DFT results

Q: What does DFT-r2SCAN give for Ta2VC3 (space group No. 71) ((001) in-plane biaxial strain of -1.2%)?
A: The longest distance from V to its first shell of neighbours is 2.167 Å and the strain normal to the (001) plane is 0.769 %.

Q: What does DFT-PBE give for Mo6PtAl (space group No. 115) (ε_[100] = +3%, uniaxial)?
A: The density of states within about 0.4 eV of the Fermi level is 0.756 states/eV per atom.

Task: estimate the rSCAN result for GeC (space group No. 194).
Answer: calculated smallest direct gap 0.709 eV

Q: What does DFT-PBE give for Ba3ZrTi2O9 (space group No. 25) (+1.12% shear deformation between [010] and [100]) (remark: doubtful: the cell may not be fully relaxed)?
A: The energy relative to the unstrained cell is 0.558 meV/atom and the shear stress is 1.134 GPa.

Task: estimate the DFT-r2SCAN result for ordered Mg0.5Zn0.5O (space group No. 26) (ε_[100] = +2%, uniaxial).
Answer: lowest optical phonon at the zone centre (negative if imaginary) 103.4 cm⁻¹, mean electronic relative permittivity 3.401 and long-wavelength refractive index (mean over directions) 1.844

Q: What does WC give for NaAgCl2 (space group No. 123) (remark: doubtful: it includes the strain energy of another functional's geometry)?
A: The formation energy is -1.12 eV per atom.

Task: estimate the PET-OMAD-S (machine-learned potential) result for Ge3SSeTe (space group No. 8).
Answer: volume 23.1 Å³ per atom

Task: estimate the DFT-PBEsol result for Al2O3 (space group No. 160) (under biaxial strain of +1.5% in the (0001) plane, other dimensions fixed).
Answer: energy relative to the unstrained cell 7.425 meV/atom and mean in-plane stress, positive in tension 8.376 GPa

Q: What does PET-OMat-S (machine-learned potential) give for TiW4 (space group No. 166)?
A: The lowest optical phonon at the zone centre (negative if imaginary) is 152.3 cm⁻¹.

Q: What does DFT-PBEsol give for FeNi (space group No. 59) (remark: doubtful)?
A: The mean Fermi velocity is 2.949 10⁵ m/s.

Q: What does DFT-r2SCAN give for Ru2Rh (space group Cmcm) (-3% biaxial strain in the (100) plane)?
A: The volume is 13.1 Å³ per atom.

Task: estimate the GFN1-xTB (tight binding) result for β-Sn (ε_[110] = -0.8%, uniaxial).
Answer: volume 22.2 Å³ per atom
As measured, unstrained Sn (I41/amd) has a volume of 27.06 Å³/atom (298 K, diffraction).

Q: What does DFT-PBE give for ordered In0.6Al0.4P (space group No. 160) ((0001) in-plane biaxial strain of -1.2%)?
A: The hole mass (harmonic mean over directions) is 0.237 m_e, the energy relative to the unstrained cell is 3.271 meV/atom and the mean in-plane stress, positive in tension is -1.824 GPa.

Q: What does revPBE+SOC give for a two-dimensional crystal of TaS2 (isotropic in-plane strain of +3%)?
A: The density of states within about 0.2 eV of the Fermi level is 0.575 states/eV per atom.

Q: What does PET-OMAD-S (machine-learned potential) give for NbO2 (space group No. 12) (ε_[001] = -1.5%, uniaxial)?
A: The volume is 13.2 Å³ per atom.
In experiments on unstrained NbO2 (I41/a), the volume is 11.69 Å³/atom (diffraction).

Q: What does DFT-PBEsol give for V6CN2 (space group No. 149)?
A: The volume is 10.3 Å³ per atom.